Crystal; Space group; Case; Method; Result; experiment
alpha-iron disilicide; -; (001) surface, film thickness 10.2 Å; optB88-vdW; electron work function 5.78 eV; FeSi2 (Cmce): work function = 4.7 eV (film, ultraviolet photoelectron spectroscopy)
Al2MgGeO6; C2/c; -; HISS; "calculated lowest direct band-gap energy E_dir 5.574 eV; orientationally averaged effective hole mass (harmonic average) 1.749 m_e"; -